First-principles data

Formula	Symmetry	System	expt.	Method	Remark	Result
TaCoIr	Imma	-	-	vdW-DF-cx	-	theoretical energy gap 0.00 eV
Na2Mn3VO8	R-3m	pressure: 4 GPa	-	DFT (PBEsol)	-	cell volume per atom 10.4 A^3/atom
AsTe	Fm-3m	-	-	DFT-LDA	-	density of states within about 0.2 eV of the Fermi energy 0.546 states/eV per atom; average band velocity magnitude at EF 14.83 10⁵ m/s
LiZnSb	P4/nmm	+0.5% biaxial strain in the (100) plane	-	MACE-MPA-0 (machine-learned potential)	-	E(ε) − E(0) 0.157 meV per atom; average in-plane normal stress (+ tensile, − compressive) 0.241 GPa
SnGeSeTe	Pmm2	(001) biaxial strain, ε = -0.75%	-	DFT-LDA	-	lowest optical phonon frequency at Γ (imaginary shown as negative) 37.39 cm⁻¹
GeSb2Te4 (GST-124)	-	atomically thin sheet, fixed SnSb2Te4 cell	-	DFT-LDA	-	electron affinity χ 4.52 eV
MgZnHF3	Cmcm	-	-	DFT (PBEsol)	-	cell volume per atom 10.8 A^3/atom
SnSSe	-	atomically thin sheet	-	PET-OMat-S (machine-learned potential)	-	E_f -0.35 eV per atom
Ba2LaTaO6	C2/m	-1% biaxial strain in the (001) plane	-	PBEsol0	-	theoretical energy gap 5.72 eV
pilsenite (Bi4Te3)	-	-	volume 34.22 Å³/atom (diffraction)	DFT-LDA	-	cell volume per atom 33.3 A^3/atom
orthorhombic lutetium chromite	-	-	-	DFT (PBE)	not the ground state; without LO-TO splitting	highest Γ-point phonon frequency 624 cm⁻¹
Li2ZrMoO6	R3	-	-	DFT (PBE)	-	total (electronic + ionic) dielectric constant 36.7
Na3AsSe4	I-43m	on the lattice of Na3PSe4	-	DFT (PBEsol)	-	mean distance to the closest neighbouring atom 2.580 Å; mean distance d_avg of the 4 nearest atoms from the As site 2.348 Å
GeSSe	-	atomically thin sheet	-	DFT (PBEsol)	-	lowest optical phonon frequency at Γ (imaginary shown as negative) 120.2 cm⁻¹
Sn3Se5Te	-	atomically thin sheet, fixed Mo3Se5Te cell	-	r2SCAN meta-GGA	-	density of states within about 0.2 eV of the Fermi energy 0.421 states/eV per atom
Li2Mn3GaO8	R-3m	pressure: 8 GPa	-	DFT (PBEsol)	-	theoretical energy gap 0.00 eV